DFT results

| Compound | Symmetry | Case | Method | Remark | Result | measured |
|---|---|---|---|---|---|---|
| CdZn3Mn4S8 | P-4 | - | r²SCAN | - | net spin moment 0.00 μB per atom | - |
| TlI2 | P2_1/c, no. 14 | - | r²SCAN+rVV10 | - | net spin moment 0.00 μB per atom | - |
| W2Si3O12 | P1, no. 1 | - | r²SCAN | with a line 89% as strong at 1173 cm⁻¹ | strongest IR peak position (770–1250 cm⁻¹) 890 cm⁻¹ | - |
| Pd7Au2O10 | I4_1, no. 80 | gap: HSE06, wavelength: 193, period: 100, width: 30, height: 150 | r²SCAN, with independent particles | - | real part of the film's complex refractive index at 193 nm 1.95; imaginary part of the film's refractive index at 193 nm 1.56 | - |
| cubic copper oxoselenite | - | - | r²SCAN+U | - | maximum local magnetic moment 0.69 μ_B; μ0M 0.13 T; energy advantage of parallel spin alignment over the best alternative arrangement -11 meV per magnetic atom | ordered moment 0.61 μB (for Cu, total ordered moment per Cu, two-sublattice ferrimagnetic model, neutron powder diffraction), saturation moment per atom 0.1429 μB (single crystal, 2 K, SQUID magnetometry) |
| Tc5Si3 | I4/mcm | (111) surface | r²SCAN | - | specific surface energy 2.39 J m⁻² | - |
| lithium vanadium oxyfluoride | P-3m1, no. 164 | - | r²SCAN+U | - | shear modulus G 72 GPa; Young's modulus 178 GPa | - |
| Cs4Sr4(AsO3)3(BO3) | R3, no. 146 | - | r²SCAN | - | density 4.14 g/cm^3; ΔE vs. competing phases 25 meV per atom; cohesive energy 4.76 eV/atom | - |
| CrWO4 | P-42_1m, no. 113 | - | HSE06 | - | computed energy band gap 1.74 eV | - |
| Na4Li(CN2)2(N3) | I4/mmm | - | r²SCAN | - | static εr 10.5 | - |
| ScBeAsS | P3m1 | - | r²SCAN+rVV10 | - | cell volume per atom 17.9 Å3/atom | - |
| Cs4BaSr3Sb3AsO12 | P3, no. 143 | - | G0W0 with spin-orbit coupling | - | computed energy band gap 5.10 eV | - |